Within RPBE, C15 ThIr2 (compare: mixture) is found to have a RPBE equilibrium volume of 19.37 Å3/atom and a ΔEf (RPBE) of -0.807 eV/atom. Experiment gives ThIr2 (Fd-3m) a volume of 18.60 Å³/atom (diffraction) and a formation enthalpy of -234 kJ/mol, or -0.8084 eV/atom (high-temperature direct synthesis calorimetry). K2PbHgS4 (I-42m) (compare: mixture) was studied in RPBE, where its RPBE equilibrium volume equals 30.29 Å3/atom and its ΔEf (RPBE) equals -0.508 eV/atom. Pt3Sn2 (Cmcm) (compare: mixture) was studied in RPBE, where its RPBE equilibrium volume equals 19.85 Å3/atom and its ΔEf (RPBE) equals -0.444 eV/atom. Within RPBE, NdSc7Hf8N16 (R-3m) (compare: mixture) (remark: 4f levels left out) is found to have a RPBE equilibrium volume of 12.19 Å3/atom and a ΔEf (RPBE) of -1.604 eV/atom. Within RPBE, Lu2InSi2 (P4/mbm) (compare: mixture) is found to have a RPBE equilibrium volume of 21.19 Å3/atom and a ΔEf (RPBE) of -0.541 eV/atom. Within RPBE, Ca3MnN3 (P6_3/m) (compare: structure) is found to have a RPBE equilibrium volume of 16.67 Å3/atom, a ΔEf (RPBE) of -0.718 eV/atom and a RPBE max. site moment of 1.44 μB. NiZr8As4Te8 (R-3m) (compare: mixture) was studied in RPBE, where its RPBE equilibrium volume equals 25.55 Å3/atom, its ΔEf (RPBE) equals -0.906 eV/atom and its RPBE max. site moment equals 0.47 μB. FeSi-type OsSi (P2_13) (compare: mixture) was studied in RPBE, where its RPBE equilibrium volume equals 13.90 Å3/atom and its ΔEf (RPBE) equals -0.331 eV/atom. Experiment gives OsSi (P213) a volume of 13.22 Å³/atom (diffraction) and a formation enthalpy of -65.2 kJ/mol (298 K).